First-principles data

## (110) HfTa₂Mn₃ surface (P4/mmm, No. 123), slab thickness = 8.6 Å
r2SCAN+rVV10 results
total magnetic moment per atom: 0.6 μB/atom

## Fe₃CoPdNi₃ (Pmm2, No. 25)
DFT-PBEsol results
total magnetic moment per atom: 1.5 μB/atom

## Rh₂Ni₃, thin film exposing the (0001) face, film thickness ~10 Å, {111}-oriented with respect to the parent cubic axes, Cu in place of the outermost Ni
PBEsol+SOC results
total magnetic moment per atom: 0.3 μB/atom

## LuVO4, (001) film, about 8 Å thick (on the ordered crystal's own axes), with Se for the outermost O
DFT-r2SCAN results
total magnetic moment per atom: 0.2 μB/atom

## (110) MnFeNi₂ surface (Pmmm, No. 47), slab thickness = 8.1 Å
DFT-r2SCAN results
remark: not the ground state
total magnetic moment per atom: 2.0 μB/atom

## (0001) MgCoO₃ surface (R-3, No. 148), slab thickness = 4.5 Å
optPBE-vdW results
total magnetic moment per atom: 0.2 μB/atom

## CaFePC (P4/nmm, No. 129)
DFT-PBEsol results
total magnetic moment per atom: 0.2 μB/atom

## (110) M-type GdTaO₄ surface, slab thickness = 14.4 Å
DFT-r2SCAN results
total magnetic moment per atom: 1.2 μB/atom

## MoWNi₈ (P2/m, No. 10)
DFT-PBEsol results
total magnetic moment per atom: 0.3 μB/atom

## Fe5Ir (P4/mmm), (101) surface, 8.0 Å film
optB88-vdW results
total magnetic moment per atom: 2.4 μB/atom

## (001) RbTiSe₂ surface (C2/c, No. 15), slab thickness = 11.0 Å
HSE03 results
total magnetic moment per atom: 0.2 μB/atom

## L12 Fe3Pt (Pm-3m)
DFT-PBEsol results
total magnetic moment per atom: 2.0 μB/atom
observed: saturation moment per atom = 2.15 μB

## Ru3Pt2Ni (P3m1), (11-20) surface, 4.1 Å film
DFT-PBEsol results
total magnetic moment per atom: 0.1 μB/atom

## (11-20) NaLiCuF₆ surface (P312, No. 149), slab thickness = 10.1 Å
DFT-HSE06 results
total magnetic moment per atom: 0.2 μB/atom

## (0001) FeCu₂Al₄ surface (R-3m, No. 166), slab thickness = 13.2 Å
PBEsol+SOC results
remark: doubtful
total magnetic moment per atom: 0.0 μB/atom

## (110) FeRhCoGa surface (F-43m, No. 216), slab thickness = 4.1 Å
DFT-HSE06 results
total magnetic moment per atom: 1.3 μB/atom

## (10-10) Mn₅Co surface (P-62m, No. 189), slab thickness = 3.7 Å
PBEsol+SOC results
remark: doubtful
total magnetic moment per atom: 1.1 μB/atom

## YMn₃Al₂Ga₂O₁₂ (C2/m, No. 12)
PBEsol+SOC results
remark: not the ground state
total magnetic moment per atom: 0.6 μB/atom

## PdNiF₆ (R-3, No. 148)
PBEsol+U results
total magnetic moment per atom: 0.2 μB/atom
observed: saturation moment per atom = 0.177 μB (LiSbF6 type, 4.2 K, magnetization vs 1/H)

## (100) Ti₄NiGe₃ surface (I4/mcm, No. 140), slab thickness = 9.7 Å
DFT-HSE06 results
total magnetic moment per atom: 0.3 μB/atom

## (100) Co₃Ni₈ surface (C2/m, No. 12), slab thickness = 11.3 Å
HSEsol results
total magnetic moment per atom: 1.1 μB/atom

## UHg2 (P6/mmm), (11-20) surface, 5.1 Å film
optB86b-vdW+SOC results
remark: doubtful: differences from other cells or methods may come from unequal k-meshes, smearings or other settings
total magnetic moment per atom: 1.1 μB/atom

## (110) Fe₃PtPd₂ surface (Pmmm, No. 47), slab thickness = 6.5 Å
DFT-r2SCAN results
total magnetic moment per atom: 1.8 μB/atom

## (0001) Fe₄Co₃ surface (R-3m, No. 166), slab thickness = 11.3 Å
DFT-HSE06 results
total magnetic moment per atom: 2.5 μB/atom

## Pt₂Cu, thin film exposing the (0001) face, ~13 Å thick, outermost Pt replaced by Ni
DFT-HSE06 results
total magnetic moment per atom: 0.3 μB/atom

## (110) DyCd surface (Pm-3m, No. 221), slab thickness = 7.9 Å
DFT-PBEsol results
total magnetic moment per atom: 2.4 μB/atom

## Li3SbNi2O6 (C2/m), (010) surface, 13.4 Å film
mTASK results
total magnetic moment per atom: 0.3 μB/atom

## Mg₂Ru₂Sn, thin film exposing the (100) face, ~10 Å thick, indexed on the ordered crystal's axes, outermost Mg replaced by Cd
DFT (LDA) results
total magnetic moment per atom: 0.0 μB/atom

## Ag2MnSiS4 (I-42m)
DD-r2SCANH results
total magnetic moment per atom: 0.6 μB/atom

## RbMgCrBr6 (P312), (11-20) surface, 13.3 Å film
DFT-HSE06 results
total magnetic moment per atom: 0.3 μB/atom

## CoPt₂Ni (Pmm2, No. 25)
DFT (LDA) results
total magnetic moment per atom: 0.8 μB/atom

## Ti₂VSe₆ (C2/m, No. 12), 2D sheet, 1L
rVV10 results
total magnetic moment per atom: 0.1 μB/atom